DFT results

compound & symmetry & system & theory & remark & maximum zone-center phonon frequency (no LO-TO splitting) [cm⁻¹] & experiment \\
\hline
NaGaF$_{4}$ & #166 & - & PET-MAD-S 1.6 (machine-learned potential) & without LO-TO splitting & 577 & - \\
NaI & Fm-3m & +2.4% biaxial strain in the (110) plane & PBEsol & without LO-TO splitting & 118 & NaI (Fm-3m): highest zone-centre phonon = 115 cm⁻¹ (film, far-infrared transmission) \\
TiNiSi$_{2}$ & #123 & - & SevenNet-l3i5 (machine-learned potential) & without LO-TO splitting & 343 & - \\
MgSe & #186 & - & r²SCAN+D4 & without LO-TO splitting & 341 & - \\
zinc-blende GaN & F-43m & - & MACE-MPA-0 (machine-learned potential) & without LO-TO splitting & 498 & highest zone-centre phonon = 552 cm⁻¹ \\
NiAs-type MgS & - & - & PBEsol & without LO-TO splitting & 411 & MgS (Fm-3m): highest zone-centre phonon = 240 cm⁻¹ (infrared spectroscopy) \\
Mg$_{2}$PdZn & #123 & under uniaxial strain of -2% in the [110] direction & PBEsol & without LO-TO splitting & 292 & - \\
GaAlBAs$_{3}$ & #156 & - & r2SCAN & without LO-TO splitting & 632 & - \\
tetragonal rutile SnO$_{2}$ & - & under uniaxial strain of -1% in the [001] direction & LDA & without LO-TO splitting & 745 & unstrained SnO2 (rutile, P42/mnm): highest zone-centre phonon = 776 cm⁻¹ (single crystal, B2g, Raman) \\
CdSnAl4O8 & C2/m & - & SevenNet-l3i5 (machine-learned potential) & without LO-TO splitting & 661 & - \\
PdFe & Pm-3m & on the lattice of CoFe & PET-OMat-S (machine-learned potential) & without LO-TO splitting & 291 & - \\
Ga$_{4}$PAs$_{3}$ & #38 & biaxially strained by +3% in the (001) plane & PBEsol & without LO-TO splitting & 324 & - \\
AuAgPdSn & P3m1 & - & SevenNet-l3i5 (machine-learned potential) & without LO-TO splitting & 184 & - \\
Mg$_{4}$SnSiO$_{8}$ & #216 & - & rigid-ion Morse (force field) & without LO-TO splitting & 894 & - \\
InGa$_{2}$Sb$_{3}$ & #21 & - & r2SCAN & without LO-TO splitting & 213 & - \\
Ca$_{2}$TiSiO$_{6}$ & #123 & - & PBEsol & without LO-TO splitting & 839 & - \\